Simulation summary

Task: estimate the PET-OMAD-S (machine-learned potential) result for rutile-type ZnF$_2$ (+1.6% biaxial strain parallel to (001)).
Answer: lowest zone-centre optic mode frequency (negative when imaginary) -27.84 cm-1

Task: estimate the PBEsol result for ordered GaP$_{0.4}$As$_{0.6}$ (Imm2, No. 44).
Answer: atomic volume 22 Å^3/atom

Task: estimate the PBEsol result for Hf$_2$TaC$_2$N (P$\bar{3}$m1, No. 164).
Answer: calculated E$_{gap}$ 0.0 eV

Task: estimate the PBEsol result for InGaNAs (P3m1, No. 156) ([0001] axis strained uniaxially by +2.4%).
Answer: density of states within about 0.2 eV of the Fermi energy 0.121 states/eV per atom, energy difference ΔE with respect to the unstrained lattice 5.023 meV per atom and axial stress under uniaxial loading (tensile positive) 3.650 GPa

Task: estimate the r²SCAN result for Si$_7$C (P3m1, No. 156) (keeping the Ge$_7$C lattice).
Answer: calculated E$_{gap}$ 0.0 eV

Task: estimate the PBE0@PBE result for rutile HfO2 (P42/mnm).
Answer: calculated E$_g$ (direct) 6.601 eV
Measurements on HfO2 (phase not stated) find a smallest direct gap of 5.9 eV.

Task: estimate the SCAN result for O3-NaCoO$_2$ (R$\bar{3}$m, No. 166) (at 15 GPa) (remark: doubtful).
Answer: electron effective mass m* 1.23 m0

Task: estimate the r²SCAN+rVV10 result for ordered PbS$_{0.5}$Se$_{0.5}$ (Amm2, No. 38).
Answer: calculated E$_{gap}$ 1.1 eV
Experiment gives PbS0.5Se0.5 (alloy, Fm-3m) a band gap of 0.33 eV (300 K).

Q: What does LDA give for Sc3InBN5 (I4mm)?
A: The calculated E$_{gap}$ is 0.0 eV.

Q: What does LDA give for rutile TiO$_2$ (P4$_2$/mnm, No. 136) (+3% biaxial strain parallel to (100))?
A: The lowest zone-centre optic mode frequency (negative when imaginary) is -65.76 cm-1.

Q: What does PET-MAD-S 1.6 (machine-learned potential) give for ordered Sn$_{0.125}$Ge$_{0.875}$ (R3, No. 146) (+2.4% biaxial strain parallel to (0001))?
A: The atomic volume is 23 Å^3/atom.

Q: What does r²SCAN+D3(BJ) give for HfSn$_3$S$_8$ (C2/m, No. 12) ((100) plane strained biaxially by +1.5%, remaining dimensions unchanged)?
A: The electron effective mass m* is 0.49 m0.

Task: estimate the PBE result for HfZrCN (R3m, No. 160).
Answer: density of states within about 0.2 eV of the Fermi energy 0.246 states/eV per atom and average v$_F$ 8.319 10⁵ m/s

Task: estimate the PBE result for Mo6NiRh (Pm-3) (+1% biaxial strain in the (110) plane).
Answer: mass density 10.08 g/cm3, mean nearest-neighbour (NN) spacing 2.524 Å, shortest Ni nearest-neighbour distance 2.748 Å, longest Ni–X distance (X = first-shell neighbor) 2.775 Å and out-of-plane strain ε$_⊥$ for the (110) orientation -0.977 %

Task: estimate the PBEsol result for Ba$_2$PCl (R$\bar{3}$m, No. 166) ([11$\bar{2}$0] axis strained uniaxially by +1.6%).
Answer: atomic volume 34 Å^3/atom
In the lab, unstrained Ba2PCl (R-3m) shows a volume of 35.15 Å³/atom (diffraction).

Task: estimate the PBEsol result for Zn2SeTe (P-4m2) (remark: without LO-TO splitting).
Answer: ω$_{max}$(Γ) 196 cm-1

Q: What does PBE give for Cr (I$\bar{4}$3m, No. 217)?
A: The magnetization M is 0.0 μ_B/atom.

Q: What does PBEsol give for Ga$_5$AlP$_6$ (P3m1, No. 156)?
A: The calculated E$_g$ (direct) is 1.283 eV.

Task: estimate the r²SCAN+D3(BJ) result for NbOCl3 (P42/mnm) (-1.2% biaxial strain in the (001) plane).
Answer: calculated E$_{gap}$ 2.7 eV

Q: What does LDA give for ordered Cd$_{0.625}$Hg$_{0.375}$Te (Pm, No. 6) (Pm site ordering, fraction of unlike pairs = 50%)?
A: The relative energy taking the Pm atomic ordering with 33% unlike-species pairs as zero is 0.614 meV per atom.

Q: What does PBEsol give for PTaO$_4$ (Cmmm, No. 65) ([010] axis strained uniaxially by +2%)?
A: The calculated E$_{gap}$ is 0.0 eV.

Q: What does PBEsol give for Cs$_3$AgS (P6$_3$/mmc, No. 194)?
A: The formation energy is -0.4 eV atom⁻¹.

Q: What does PBEsol give for VRuN$_2$ (P$\bar{6}$, No. 174) (keeping the TaRuN$_2$ lattice)?
A: The density of states within about 0.4 eV of the Fermi energy is 0.884 states/eV per atom.

Q: What does RPBE give for Sc$_2$PBr (P4/mmm, No. 123) (at 4 GPa)?
A: The density of states within about 0.2 eV of the Fermi energy is 1.185 states/eV per atom and the average v$_F$ is 2.643 10⁵ m/s.